crystal	space group	case	method	remark	result	lab value
CaB2Se4	Cccm	-	MACE-MPA-0 (machine-learned potential)	-	Hill-averaged shear modulus GH 21.79 GPa; polycrystalline Young's modulus (Hill) 55.10 GPa; νH 0.264; longitudinal sound velocity vl (polycrystalline) 4.092 km/s; transverse wave speed cT in a polycrystalline solid 2.316 km/s; elastic-constant Debye temperature TD 273.4 K	-
germanium disulfide (GeS2)	Pa-3	-	rev-vdW-DF2	-	formation enthalpy -0.1 eV per atom	GeS2 (phase not stated): formation enthalpy = -125.4 kJ/mol, or -0.4332 eV/atom (298 K)
SmTi2FeN	P4/mmm	at 3 GPa	PBEsol	-	volume per atom 15 Å³ per atom	-
RhCdF6	R-3	-	PBEsol	-	volume per atom 14 Å³ per atom	-
Au6PdMg	I4/mmm	-1.6% (001) biaxial strain	r²SCAN	-	reflectivity at 589 nm 64.38 %; refractive index at a wavelength of 589 nm 1.600; extinction coefficient at 589 nm 3.347; refractive index at a wavelength of 193 nm 1.406; extinction coefficient at 193 nm 1.521	-
Ag2Co5Ir	Amm2	+1% strain along the [001] axis, no transverse cell relaxation	HSE06	-	computed band gap 0.0 eV	-
InIr4Ca2Si3	P-4m2	-	HSE06	-	lowest q = 0 optical phonon frequency ν_opt (minus sign if imaginary) 58.43 cm⁻¹	-
Pd11Mn	Immm	AFM stacking of FM (001) layers	PBEsol	-	lattice parameter along the a axis 3.856 Å; cell parameter along the b axis 7.737 Å; unit cell dimension c 11.63 Å; volumetric mass density 11.72 g/cc; mean NN distance 2.709 Å	-
ordered Cs2AuP0.5Sb0.5	Amm2	-	PBEsol	without LO-TO splitting	ω_max(Γ) 307 cm⁻¹	-
niobium monotelluride (NbTe)	P6_3/mmc	-	PBEsol	-	C13 121.5 GPa; C33 238.6 GPa; C44 135.3 GPa; νH 0.276; longitudinal sound velocity vl (polycrystalline) 5.027 km/s; transverse wave speed cT in a polycrystalline solid 2.795 km/s	-
Pt2Co4Fe2Mn	P3m1	+2% (0001) biaxial strain	MACE-MPA-0 (machine-learned potential)	-	volume per atom 13 Å³ per atom	-
AlGa6Sb3As4	Imm2	-	PBEsol	doubtful: the gap is so narrow that the bands may be crossed or inverted	computed band gap 0.1 eV	-
In5N2P2Sb	I-4m2	-	PET-OMat-S (machine-learned potential)	without LO-TO splitting	ω_max(Γ) 410 cm⁻¹	-
β-manganese pyrovanadate	C2/m	-2.4% (001) biaxial strain	GAM	-	volume per atom 13 Å³ per atom	unstrained Mn2V2O7 (C2/m): volume = 12.85 Å³/atom (diffraction)
MoWB	P4/mbm	-	r²SCAN	-	C33 511.6 GPa; C44 162.3 GPa; νH 0.283; longitudinal sound velocity vl (polycrystalline) 6.419 km/s; transverse wave speed cT in a polycrystalline solid 3.533 km/s; elastic-constant Debye temperature TD 509.1 K	-
ordered PbCd0.5Zn0.5Se2	Pm	under 2 GPa	BLYP	-	computed direct gap Eg,dir 1.722 eV	-